According to DFT (r2SCAN), Gd2CrO6 (I-42m) has a total magnetic moment per atom of 0.00 Bohr magnetons per atom.
According to DFT (r2SCAN), LiNpN2 (I41/amd) has a maximum magnetic moment on an individual atom of 1.97 μB, a μ0M of 0.45 T, an absolute spin polarisation at the Fermi level of 100 % and a lowest energy among non-FM spin configurations, referenced to FM of 36 meV per magnetic atom.
According to optB86b-vdW, PdCl2 (C2/c) has a total magnetic moment per atom of 0.00 Bohr magnetons per atom.
According to DFT-PBE, Eu2CoSi3 (Fmmm) has a formation energy of -0.56 eV/atom.
At the DFT (r2SCAN) level, LiZnP (F-43m) shows a formation energy of -0.66 eV/atom.
At the hybrid DFT (HSE06) level, CuBe2AlSe4 (P2221) shows a calculated E_gap of 2.79 eV.
Experimentally, GdSn3 (Pm-3m) has a formation enthalpy of -49.65 kcal/mol (AuCu3 type). At the DFT-PBE level, GdSn3 (Pm-3m) shows a formation energy of -0.48 eV/atom.
According to DFT (r2SCAN), TaMoC (P21212) has a calculated density of 12.26 g/cm3, an E_coh of 7.49 eV/atom and a N(EF) of 0.36 per eV per atom.
When Pd3P (Pnma) is measured, the volume is 14.35 Å³/atom (diffraction). At the DFT (r2SCAN) level, Pd3P (Pnma) shows an atomic volume of 14.7 Å³ per atom.
At the DFT (r2SCAN) level, GdTi3Te6 (R-3) shows a calculated density of 6.07 g/cm3, an energy above the lowest-energy combination of other phases of 50 meV per atom and an E_coh of 4.18 eV/atom.
At the DFT (r2SCAN) level, CoAuGa3 (P4/nmm) shows an elastic shear modulus of 43 GPa and a Young's modulus of elasticity of 114 GPa.
According to DFT (r2SCAN), CaMgZr2N4 (R-3m) has an atomic volume of 12.4 Å³ per atom.
At the DFT (r2SCAN) level, Y6Fe7Al5 (R-3m) (remark: the magnetic order is undecided) shows a maximum magnetic moment on an individual atom of 2.78 μB, a μ0M of 0.44 T, an absolute spin polarisation at the Fermi level of 46 % and a lowest energy among non-FM spin configurations, referenced to FM of 3.5 meV per magnetic atom.
As measured, BaAg2SiS4 (I-42m) has a band gap of 2.2 eV (powder, diffuse reflectance). According to hybrid DFT (HSE06), BaAg2SiS4 (I-42m) has a calculated E_gap of 2.01 eV.
According to DFT-PBE, NaFeO3 (Fd-3m) has an atomic volume of 11.5 Å³ per atom.
At the hybrid DFT (HSE06) level, Bi2Hg3Te6 (P31m) shows a calculated E_gap of 1.23 eV.
According to DFT (r2SCAN), AuBe5-type HfNi5 has a maximum magnetic moment on an individual atom of 0.65 μB, a μ0M of 0.24 T, an absolute spin polarisation at the Fermi level of 61 % and a lowest energy among non-FM spin configurations, referenced to FM of 44 meV per magnetic atom.
According to DFT-PBE, LuHfBO5 (C2/c) has a total magnetic moment per atom of 0.00 Bohr magnetons per atom.
According to hybrid DFT (HSE06), RaBaPo2 (R-3m) has a calculated E_gap of 2.23 eV.
According to DFT-PBE, Hf(TeO3)2 (P21/c) has a calculated density of 4.52 g/cm3, an energy above the lowest-energy combination of other phases of 16 meV per atom and an E_coh of 5.15 eV/atom.
At the hybrid DFT (HSE06) level, BiTeF (R-3m) shows a calculated E_gap of 1.66 eV.
At the DFT-PBE level, Ta6IrSi2 (I4/mcm) shows an atomic volume of 16.8 Å³ per atom.
At the r2SCAN+rVV10 level, SrAu2GeSe4 (I222) shows an atomic volume of 26.4 Å³ per atom.
According to PBEsol, at 300 K with vibrations, ordered CuBSe0.5S1.5 (C2) has an atomic volume at 300 K with phonon contributions (PBEsol) of 14.57 Å³ per atom.